{"formula": "beta-indium monoselenide", "case": "Te at the Se position, 1/16 substitution", "xc": "HSE06+D3(BJ)", "calculated largest gap near E_F [eV]": 1.222, "calculated HOMO-LUMO gap [eV]": 1.222, "observed": "undoped InSe (P63/mmc): band gap = 1.34 eV (12 K, photoluminescence)"}
{"formula": "Li3PS4", "sg": "I-42m", "xc": "DFT (PBEsol)", "formation energy per atom [eV atom⁻¹]": -0.9}
{"formula": "ZnHg4Se2Te3", "sg": "R3m", "xc": "PET-MAD-S 1.6 (machine-learned potential)", "bulk modulus B [GPa]": 43}
{"formula": "Ni5Ga2Si", "sg": "I4/mmm", "xc": "r2SCAN meta-GGA", "a-axis length [angstrom]": 3.641, "unit cell dimension c [angstrom]": 13.51, "ρ [g/cm^3]": 8.550, "mean nearest-neighbour (NN) spacing [angstrom]": 2.452, "minimum interatomic distance [angstrom]": 2.448}
{"formula": "NiPt2Y3 (101)", "sg": "P4/mmm", "case": "thickness t = 13.0 Å", "xc": "r2SCAN meta-GGA", "electron work function [eV]": 3.6}
{"formula": "NbTaN", "sg": "P-3m1", "case": "neutral H interstitial defect, 24-atom supercell, elemental reference states", "xc": "r2SCAN meta-GGA", "defect formation enthalpy ΔH_f [eV]": 0.2}
{"formula": "Fe2BaSi2 (100)", "sg": "I4/mmm", "case": "thickness t = 8.1 Å", "xc": "r2SCAN meta-GGA", "remark": "doubtful: the cells may be in different spin or electronic states, so their differences needn't come from the stated change", "mean nearest-neighbour (NN) spacing [angstrom]": 2.456, "minimum interatomic distance [angstrom]": 2.238}
{"formula": "GaInNAs (110)", "sg": "Pmc21", "case": "thickness t = 16.4 Å", "xc": "r2SCAN+D4", "surface energy σ [J m⁻²]": 0.8}
{"formula": "GaTa4TeSe3S4", "sg": "R3m", "xc": "DFT (PBEsol)", "remark": "doubtful: the cell and its end members may not have kept one structure", "mixing energy relative to Ta4GaTe4S4 and Ta4GaSe4S4 in the F-43m structure [meV/atom]": 6.337}
{"formula": "GaB4P4Sb", "sg": "I-4", "case": "neutral Sb-on-P antisite defect, 30-atom supercell, elemental reference states", "xc": "HSE06 hybrid DFT", "remark": "doubtful: it includes the strain energy of another functional's geometry", "defect formation enthalpy ΔH_f [eV]": 1.9}
{"formula": "Ca3LaY3Te8", "sg": "R-3m", "xc": "r2SCAN+SOC", "density of states N(E) averaged over approximately E_F ± 0.4 eV [states/eV per atom]": 0.329}
{"formula": "Z-phase CrNbN", "case": "Al at the Cr position, 1/8 substitution", "xc": "r2SCAN+rVV10", "density of states N(E) averaged over approximately E_F ± 0.4 eV [states/eV per atom]": 0.395}
{"formula": "GeSi5", "sg": "P21/m", "xc": "r2SCAN+rVV10", "remark": "doubtful: it includes the strain energy of another functional's geometry", "formation energy per atom [eV atom⁻¹]": 0.0}
{"formula": "Ni2YSb2 (100)", "sg": "P4/nmm", "case": "thickness t = 6.5 Å", "xc": "r2SCAN meta-GGA", "remark": "doubtful", "density of states N(E) averaged over approximately E_F ± 0.2 eV [states/eV per atom]": 0.522}
{"formula": "Hf2Cr2C3", "sg": "R3m", "xc": "SOGGA", "density of states N(E) averaged over approximately E_F ± 0.4 eV [states/eV per atom]": 0.530, "largest atomic spin magnetic moment [Bohr magnetons]": 0.000}
{"formula": "Al2CuPtTi2 (11-20)", "sg": "P-6m2", "case": "thickness t = 4.3 Å", "xc": "DFT (PBEsol)", "surface energy σ [J m⁻²]": 1.9}